WMoMnB₂ (space group No. 65), -2.25% biaxial strain in the (001) plane, other dimensions held; PBEsol; magnetic moment: 0.37 μB/atom
HgBe3S2Se2 (space group Pmm2), -1% biaxial strain in the (010) plane; r2SCAN (remark: doubtful); harmonic average of the effective mass of holes over crystal directions: 0.676 m_e
LaTi₂BiO₆ (space group No. 155), +1.6% biaxial strain in the (0001) plane; SCAN; calculated electronic band gap: 0.00 eV
In₆ScBN₈ (space group No. 111); PBEsol; calculated lowest direct bandgap: 0.726 eV
YAlN2 (space group R-3m); MACE-MPA-0 (machine-learned potential); isotropic shear modulus μ (Hill approximation): 91.17 GPa; Young's modulus (Voigt–Reuss–Hill average): 235.2 GPa; C11: 323.2 GPa; C12: 142.1 GPa; C13: 82.52 GPa; C33: 419.0 GPa
Na4RuIrO6 (space group C2), +1% uniaxial strain along [100]; MACE-MPA-0+D3(BJ) (machine-learned potential); energy difference ΔE with respect to the unstrained lattice: 0.514 meV atom⁻¹; σ_uniaxial (tensile > 0): 1.448 GPa
ordered Sn₀.₂₅Ge₀.₂₅Si₀.₅O₂ (space group No. 71); PBEsol (remark: without LO-TO splitting); highest optical phonon frequency at Γ: 878 cm^-1
ordered In₀.₅Al₀.₅N (space group No. 122), +1.2% biaxial strain in the (001) plane; MACE-MPA-0+D3(BJ) (machine-learned potential); volume per atom: 12.7 A^3/atom
SrTiO₃ (space group No. 160); AM05; volume per atom: 11.9 A^3/atom [experimental value: SrTiO3 (Pm-3m): volume 11.91 Å³/atom (diffraction)]
LuGa₃O₆ (space group No. 8), +2.4% biaxial strain in the (010) plane; PBE; longest Lu bond length in the first coordination shell: 2.286 Å; strain component in the direction normal to (010): -1.256 %
CdSnO3 (space group Cm); PBE; ΔEf: -1.30 eV atom⁻¹
LaAlO₃ (space group No. 12); PBE; volume per atom: 13.8 A^3/atom [experimental value: LaAlO3 (Pm-3m): volume 11.11 Å³/atom (diffraction)]
RuCoNi₃Al₅ (space group No. 38); PBE; volume per atom: 12.4 A^3/atom
RuPtS₄ (space group No. 65), at 9 GPa; PET-OMat-S (machine-learned potential); volume per atom: 17.1 A^3/atom
In2PAs (space group F-43m); PBEsol; E − E(R3m ordering): -0.009 meV atom⁻¹
MnRu₄ (space group No. 166); PBEsol; volume per atom: 12.9 A^3/atom
ReMoO₆ (space group No. 99); PBE; volumetric mass density: 5.706 g/cm^3; a-axis length: 5.346 Å
SrO₂ (space group No. 139), on the lattice of BaO2; r2SCAN; calculated lowest direct bandgap: 3.290 eV
cubic Li₃Sb, on the lattice of Li3Bi; PBE; compression modulus: 24 GPa
Mo2S3Te (space group Imm2), +0.8% uniaxial strain along [100]; LDA; CBM effective mass: 0.61 m_e
CaOsO₂Se (space group No. 123), at 6 GPa; MACE-MPA-0 (machine-learned potential); volume per atom: 15.1 A^3/atom
YAl₃O₆ (space group No. 12), -3.6% biaxial strain in the (001) plane; HSE06@PBE; calculated lowest direct bandgap: 6.710 eV
ZnCdSn2O6 (space group R3); PBE0@PBE; calculated electronic band gap: 3.60 eV
BiSbS₃ (space group No. 160); LDA; ΔEf: -0.45 eV atom⁻¹